Calculated properties

With HSE06@PBE, we obtain for trigonal Sn3SiGe5C9 in #157 (-2% (0001) biaxial strain) a computed energy band gap of 1.81 eV.
Calculations on rhombohedral MgZnO2 (magnesium zinc oxide) in #166 (-1% [0001] uniaxial strain) with HSE06@PBE yield a computed energy band gap of 4.53 eV. Experimentally, MgZnO2 (alloy, P63mc) has a band gap of 4.5 eV (film).
With PBE0, we obtain for tetragonal B2Te5 in #87 a computed energy band gap of 1.75 eV.
Calculations on tetragonal HfTaO4 (hafnium tantalum oxide) in #115 with GGA-PBEsol yield a computed energy band gap of 0.00 eV.
With B3LYP, we obtain for beta-SnSe in Cmcm (+0.75% biaxial strain in the (010) plane) (remark: doubtful: the step to a band edge, which was taken from another method's bands, may not hold here) a computed energy band gap of 1.28 eV. Measurements on unstrained SnSe (phase not stated) find a band gap of 0.9 eV (indirect, bulk).
Calculations on monoclinic Sb4S3Te3 in #12 (-1% (001) biaxial strain) with PBE+D3(BJ) yield a computed energy band gap of 0.00 eV.
With HSE06 hybrid DFT, we obtain for hexagonal MoSSe in #187 a computed energy band gap of 1.08 eV. Experiment gives MoSSe (P3m1) an optical gap of 1.68 eV (film, 1 layer, photoluminescence).
Calculations on trigonal Ga2AlAs3 (gallium aluminum arsenide) in #156 with HSEsol yield a computed energy band gap of 1.29 eV.
Calculations on rhombohedral PbIn intermetallic in #166 with DFT-LDA yield a computed energy band gap of 0.00 eV. Experimentally, PbIn (phase not stated) has a band gap of 0 eV (a metal, no gap).
Calculations on tetragonal HfPbO4 (hafnium lead oxide) in #115 (cell parameters taken from HfZrO4) with HSE06 hybrid DFT yield a computed energy band gap of 1.73 eV.
Calculations on rhombohedral LiLuO2 (lithium lutetium oxide) in #166 with PBE0@PBE yield a computed energy band gap of 7.18 eV.
With GGA-PBE, we obtain for monoclinic Sc5GaN6 (scandium gallium nitride) in #12 (+3% shear deformation between [001] and [010]) a computed energy band gap of 0.27 eV.
Calculations on rutile TiO2 in #136 with PW91 yield a computed energy band gap of 1.87 eV. In the lab, it shows a band gap of 3.0 eV (rutile).
With DFT-LDA, we obtain for PtSnS2Se2 in P3m1 (remark: doubtful: the gap is so narrow that the bands may be crossed or inverted) a computed energy band gap of 0.02 eV.
With HSE06 hybrid DFT, we obtain for tetragonal CdSn3O4 (cadmium tin oxide) in #99 a computed energy band gap of 0.96 eV.
Calculations on rhombohedral Tl3AsS3 in #160 (+2.25% shear deformation between [0001] and [11-20]) with WC yield a computed energy band gap of 0.63 eV.
With GGA-PBE, we obtain for rhombohedral Hg2Mg2S3Se in #160 (cell parameters taken from Cd2Hg2S3Se) a computed energy band gap of 0.50 eV.
Calculations on MnP-type PtSi (under 6 GPa) with GGA-PBEsol yield a computed energy band gap of 0.00 eV. When PtSi (B31, Pnma) at ambient pressure is measured, the band gap is 0 eV (a metal, no gap).
With GGA-PBEsol, we obtain for rock-salt SnTe in #225 (+1.5% (001) biaxial strain) a computed energy band gap of 0.00 eV. When unstrained SnTe (Fm-3m) is measured, the band gap is 0.2 eV.
With GGA-PBEsol, we obtain for cubic Rh2CuP2I2 in #216 a computed energy band gap of 0.00 eV.
With WC, we obtain for trigonal InAlP2 (indium aluminum phosphide) in #156 a computed energy band gap of 1.37 eV. In experiments on Al0.5In0.5P (alloy, F-43m), the smallest direct gap is 2.69 eV (film, 5 K).
Calculations on tetragonal BaCaZr2O6 (barium calcium zirconium oxide) in #123 with rSCAN yield a computed energy band gap of 3.86 eV.
With vdW-DF-C09, we obtain for monoclinic AlBSb2 in #12 a computed energy band gap of 0.00 eV.
Calculations on Cr2Te3 in P-31c with HSEsol yield a computed energy band gap of 0.00 eV.